Computed values

When a (116) slab of TaCo2B2 (tantalum cobalt boride) (#139) (spin-unpolarized) is calculated with r2SCAN, the surface energy is 3.29 J/m2.

We ran r2SCAN on CaNi2Ga3 intermetallic (#63) and found that its magnetic moment is 0.00 μB/atom.

When trigonal YOF is calculated with an optimally tuned hybrid with spin-orbit coupling, the calculated band gap is 7.80 eV. Experimentally, it has a band gap of 7.2 eV (powder).

When cubic BaSnO3 (Pm-3m) is calculated with r2SCAN, the volume is 14.1 Å³/atom. In experiments on it, the volume is 13.87 Å³/atom (diffraction).

When Zr4NbTe4 (zirconium niobium telluride) (#87) is calculated with r²SCAN+rVV10, the formation energy is -0.94 eV/atom.

We ran r2SCAN on Sr(OH)2 (#62) and found that its volume is 11.6 Å³/atom.

When cubic K2Sn2O3 is calculated with r2SCAN, the capacity for Li down to 1.5 V is 0 mAh/g.

When Sc2TeS2 (#70) is calculated with r2SCAN, the formation energy is -1.91 eV/atom.

We ran r²SCAN+U on Gd3CuO6 (gadolinium copper oxide) (#148) and found that its formation energy is -2.94 eV/atom.

We ran r2SCAN on Zr2Co2In intermetallic (#127) and found that its largest atomic moment is 1.40 μB, its magnetisation is 0.00 T, its size of the spin polarisation at Fermi level is 0.00 % and its lead of parallel spins over the best other order is -32 meV per magnetic atom.

We ran derived from the RPA on the spins' coupling (on r²SCAN+U's orbitals) on PbMn2O6 (lead manganese oxide) (#162) and found that its lead of the best antiparallel order over parallel spins by the RPA is 9 meV per magnetic atom.

We ran r²SCAN+U, with a core hole and no reference on Cu7Mn11O24 (copper manganese oxide) (#1) (element: Cu) and found that its mean Cu 2p3/2 binding energy with a core hole in r2SCAN+U is 933.68 eV.

When Zr2Mo2C3 (R-3m) is calculated with r2SCAN, the shear modulus is 130 GPa and the Young's modulus is 333 GPa.

We ran r2SCAN on the (10-10) surface of BaRh3Sn2 (P6/mmm) and found that its work function is 2.71 eV.

When Fe5Ga2Si (iron gallium silicide) (#59) is calculated with r2SCAN, the density is 7.65 g/cm³, the energy above competing phases is 112 meV/atom, the cohesive energy is 4.26 eV/atom and the states at Fermi level is 0.43 per eV per atom.

We ran HSE06 on GaSiAs (#44) and found that its calculated band gap is 1.51 eV.